{"formula": "Cs2NH5", "sg": "Cm", "case": "(010) surface, 10.9 Å film", "xc": "TASK", "ionization potential (IP) [eV]": 3.00}
{"formula": "(112̄0)-oriented Ga₂BP₃ surface", "sg": "P3m1, No. 156", "case": "7.3 Å film", "xc": "DFT (PBEsol)", "ionization potential (IP) [eV]": 5.40}
{"formula": "(112̄0)-oriented CsZnAs surface", "sg": "P6̄m2, No. 187", "case": "4.2 Å film", "xc": "r2SCAN meta-GGA", "ionization potential (IP) [eV]": 3.04}
{"formula": "(001)-oriented CoPTe surface", "sg": "P2₁3, No. 198", "case": "11.5 Å film", "xc": "r2SCAN+rVV10", "ionization potential (IP) [eV]": 4.94}
{"formula": "NiSe2", "case": "Br substituting for Se in a sheet, 3.12% Br", "xc": "r2SCAN meta-GGA", "ionization potential (IP) [eV]": 5.25}
{"formula": "(100)-oriented In₂STe₂ surface", "sg": "Imm2, No. 44", "case": "4.4 Å film", "xc": "DFT (PBEsol)", "ionization potential (IP) [eV]": 5.56}
{"formula": "(001)-oriented HfTiS₄ surface", "sg": "P2₁, No. 4", "case": "12.2 Å film", "xc": "DFT (PBEsol)", "ionization potential (IP) [eV]": 5.28}
{"formula": "(100)-oriented Al₂O₃ surface", "sg": "Cmc2₁, No. 36", "case": "9.7 Å film", "xc": "DFT (PBEsol)", "ionization potential (IP) [eV]": 8.62}
{"formula": "Hf₃PtS₈", "case": "neutral Vac_S (site 4 of 4) in a sheet, 36-atom cell", "xc": "HLE16", "remark": "doubtful", "ionization potential (IP) [eV]": 7.67}
{"formula": "(010)-oriented Ag₂CdSiS₃Se surface", "sg": "Cm, No. 8", "case": "3.9 Å film", "xc": "DFT (PBEsol)", "ionization potential (IP) [eV]": 5.64}
{"formula": "(112̄0)-oriented BeZnS₂ surface", "sg": "Cm, No. 8", "case": "3.6 Å film", "xc": "MS1", "ionization potential (IP) [eV]": 6.77}
{"formula": "(112̄0)-oriented YScCSe surface", "sg": "R3m, No. 160", "case": "7.1 Å film", "xc": "r2SCAN+rVV10", "ionization potential (IP) [eV]": 3.89}
{"formula": "(112̄0)-oriented lithium niobate-type MgTiO₃ surface", "case": "10.1 Å film", "xc": "HSE06 hybrid DFT", "ionization potential (IP) [eV]": 8.03}
{"formula": "(112̄0)-oriented Sr₄HgPb₂ surface", "sg": "R3̄m, No. 166", "case": "8.5 Å film", "xc": "r2SCAN meta-GGA", "ionization potential (IP) [eV]": 3.04}
{"formula": "NaAlP₂Se₆", "case": "nanosheet", "xc": "r2SCAN+rVV10", "ionization potential (IP) [eV]": 6.44}
{"formula": "(100)-oriented HgZnSeTe surface", "sg": "Pmn2₁, No. 31", "case": "6.4 Å film", "xc": "HSE06 hybrid DFT", "ionization potential (IP) [eV]": 5.79}
{"formula": "Sr3Cd2P4", "sg": "C2/m", "case": "(010) surface, 6.4 Å film", "xc": "HSEsol", "remark": "doubtful: the cells may differ in a second way, such as a distortion that only some of them made, so their differences needn't come from the stated change", "ionization potential (IP) [eV]": 3.47}
{"formula": "(101)-oriented tetragonal YNbO₄ surface", "sg": "I4₁/a, No. 88", "case": "14.0 Å film", "xc": "DFT (PBEsol)", "ionization potential (IP) [eV]": 5.50}
{"formula": "(110)-oriented TlInF₃ surface", "sg": "C2/m, No. 12", "case": "12.5 Å film", "xc": "HSE06 hybrid DFT", "ionization potential (IP) [eV]": 6.39}
{"formula": "RbAgO2", "sg": "Cmcm", "case": "(100) surface, 9.3 Å film", "xc": "HSE06 hybrid DFT", "ionization potential (IP) [eV]": 4.81}
{"formula": "lapieite (CuNiSbS₃)", "case": "(010) surface plane, 11.1 Å film", "xc": "r2SCAN meta-GGA", "ionization potential (IP) [eV]": 5.29}
{"formula": "(010)-oriented In₅PAsSb₃ surface", "sg": "Imm2, No. 44", "case": "4.5 Å film", "xc": "HSE06 hybrid DFT", "ionization potential (IP) [eV]": 5.13}
{"formula": "Ga₄Se₃S", "sg": "Pmc2₁, No. 26", "case": "nanosheet, 2 layers", "xc": "HSE06+D3", "remark": "doubtful", "ionization potential (IP) [eV]": 6.23}
{"formula": "ZrSe₂", "sg": "P6₃mc, No. 186", "case": "nanosheet, 4 layers", "xc": "TASK", "remark": "doubtful", "ionization potential (IP) [eV]": 6.07, "lab value": "ZrSe2 (P-3m1): ionisation energy = 6.12 eV (single crystal, (001) face, photoemission)"}